First-principles data

CaSbO$_2$I (P2$_1$/m, No. 11) | r2SCAN+rVV10 | volume 22 A^3/atom
Sc$_2$Pd (Fd-3m, No. 227) | DFT (r2SCAN) | volume 20 A^3/atom
Ag3ZrTe4 (Pm) | DFT (r2SCAN) | volume 29 A^3/atom
Pr4AsS3 (Pm-3m) | r2SCAN+rVV10 | volume 25 A^3/atom
As$_2$Se$_3$ (R-3m, No. 166) | vdW-DF-cx | volume 23 A^3/atom; vs experimental value: As2Se3 (P21/c): volume = 25.62 Å³/atom (diffraction)
Co$_3$InC (Pm-3m, No. 221) | DFT (r2SCAN) | volume 11 A^3/atom
Mg$_2$NCl (R-3m, No. 166) | DFT (r2SCAN) | volume 14 A^3/atom
Cd4TeSe3 (P-43m) | HSE06+D3 | volume 29 A^3/atom